α-Bi2Te3: theory against experiment

### Mean speed of sound
| source | value | notes |
|---|---|---|
| r²SCAN+rVV10 | 1.72 km/s | calculated |
| measured | 1.75 km/s | powder, 20 K, Debye average from the Debye level in nuclear inelastic scattering |
| measured | 1.778 km/s | continuous-wave resonance |

### Debye temperature
| source | value | notes |
|---|---|---|
| revTPSS | 142 K | calculated |
| DFT-PBE | 108 K | calculated |
| PBE0 | 119 K | calculated |
| DFT (LDA) | 172 K | calculated |
| vdW-DF2 | 127 K | calculated |
| DFT-PBEsol | 162 K | calculated |
| PBE+D3 | 166 K | calculated |
| rVV10 | 152 K | calculated |
| r²SCAN+D3 | 151 K | calculated |
| vdW-DF-cx | 157 K | calculated |
| DFT-r2SCAN | 115 K | calculated |
| HSEsol | 157 K | calculated |
| rev-vdW-DF2 | 150 K | calculated |
| r²SCAN+rVV10 | 151 K | calculated |
| measured | 165 K | from elastic constants, ultrasound |
| measured | 155 K | calorimetric, low-temperature limit |

### Thermal expansion at 300 K
| source | value | notes |
|---|---|---|
| r²SCAN+rVV10 | 13.3 10⁻⁶/K | calculated |
| r²SCAN+rVV10, quasi-harmonic to first order | 13.2 10⁻⁶/K | calculated |
| measured | 16 10⁻⁶/K | tetradymite, 300 K |